{"compound": "orthorhombic InAlSb₂", "space_group": "Pna2₁", "method": "r2SCAN+rVV10", "remark": "without LO-TO splitting", "top zone-centre optical mode [cm⁻¹]": 312}
{"compound": "YAc3Be4O10", "space_group": "P1", "method": "r2SCAN", "remark": "without LO-TO splitting", "top zone-centre optical mode [cm⁻¹]": 870}
{"compound": "monoclinic CsCuZnTiS₄", "space_group": "P2", "method": "HSEsol", "remark": "without LO-TO splitting", "top zone-centre optical mode [cm⁻¹]": 442}
{"compound": "orthorhombic BaO₃", "space_group": "Aea2", "method": "r2SCAN", "remark": "without LO-TO splitting", "top zone-centre optical mode [cm⁻¹]": 916}
{"compound": "orthorhombic TiV₂O₆", "space_group": "Amm2", "method": "HSEsol", "remark": "without LO-TO splitting", "top zone-centre optical mode [cm⁻¹]": 864}
{"compound": "hexagonal AlB₃O₆", "space_group": "P6₃/m", "method": "r2SCAN", "remark": "without LO-TO splitting", "top zone-centre optical mode [cm⁻¹]": 1514}
{"compound": "LiGaTi2O6", "space_group": "P-31m", "method": "r2SCAN", "remark": "without LO-TO splitting", "top zone-centre optical mode [cm⁻¹]": 738}
{"compound": "orthorhombic BiZrNbO₆", "space_group": "Pna2₁", "method": "HSEsol", "remark": "without LO-TO splitting", "top zone-centre optical mode [cm⁻¹]": 859}
{"compound": "cubic GaAs", "measured": "highest zone-centre phonon 269.1 cm⁻¹ (polycrystal, 295 K, micro-Raman)", "method": "HSEsol", "remark": "without LO-TO splitting", "top zone-centre optical mode [cm⁻¹]": 275}
{"compound": "monoclinic MnSiP₅", "space_group": "Cm", "method": "r2SCAN", "remark": "without LO-TO splitting", "top zone-centre optical mode [cm⁻¹]": 531}
{"compound": "tetragonal NbV₃O₁₀", "space_group": "I4/mmm", "method": "r2SCAN+rVV10", "remark": "without LO-TO splitting", "top zone-centre optical mode [cm⁻¹]": 1071}
{"compound": "monoclinic Ba₆Hf₅TiO₁₈", "space_group": "C2/m", "method": "r2SCAN", "remark": "without LO-TO splitting", "top zone-centre optical mode [cm⁻¹]": 803}
{"compound": "triclinic Sn₂B₃N₃F₄", "space_group": "P1", "method": "HSE06", "remark": "without LO-TO splitting", "top zone-centre optical mode [cm⁻¹]": 1384}
{"compound": "tetragonal Hf₁₅SiO₃₂", "space_group": "I4̄2m", "method": "r2SCAN", "remark": "without LO-TO splitting", "top zone-centre optical mode [cm⁻¹]": 878}
{"compound": "Nb2VO4", "space_group": "Pnnm", "method": "r2SCAN+U", "remark": "without LO-TO splitting", "top zone-centre optical mode [cm⁻¹]": 716}
{"compound": "orthorhombic Li₂MgTiO₄", "space_group": "Pmn2₁", "method": "r2SCAN", "remark": "without LO-TO splitting", "top zone-centre optical mode [cm⁻¹]": 773}
{"compound": "trigonal NaTaWO₆", "space_group": "P3", "method": "r2SCANh", "remark": "without LO-TO splitting", "top zone-centre optical mode [cm⁻¹]": 864}
{"compound": "alpha-Al₂O₃", "space_group": "R3̄c", "measured": "highest zone-centre phonon 751 cm⁻¹ (corundum, ceramic, Raman backscattering)", "method": "r2SCAN", "remark": "without LO-TO splitting", "top zone-centre optical mode [cm⁻¹]": 758}
{"compound": "orthorhombic SrMgZn₂O₄", "space_group": "Pmn2₁", "method": "r2SCAN", "remark": "without LO-TO splitting", "top zone-centre optical mode [cm⁻¹]": 595}
{"compound": "HgBe4Te5", "space_group": "I-4", "method": "HSEsol", "remark": "without LO-TO splitting", "top zone-centre optical mode [cm⁻¹]": 490}
{"compound": "rhombohedral Sr₂ThSi₂O₈", "space_group": "R3̄m", "method": "r2SCAN+rVV10", "remark": "without LO-TO splitting", "top zone-centre optical mode [cm⁻¹]": 994}
{"compound": "trigonal CaNb₂O₆", "space_group": "P3̄", "measured": "CaNb2O6 (Pbcn): highest zone-centre phonon 904 cm⁻¹ (powder, FT-Raman at room temperature)", "method": "r2SCAN", "remark": "without LO-TO splitting", "top zone-centre optical mode [cm⁻¹]": 775}
{"compound": "Na8Li(CN2)3(N3)3", "space_group": "Pm-3m", "method": "r2SCAN", "remark": "without LO-TO splitting", "top zone-centre optical mode [cm⁻¹]": 2114}
{"compound": "trigonal ScAl₉N₁₀", "space_group": "P3m1", "method": "r2SCAN", "remark": "without LO-TO splitting", "top zone-centre optical mode [cm⁻¹]": 904}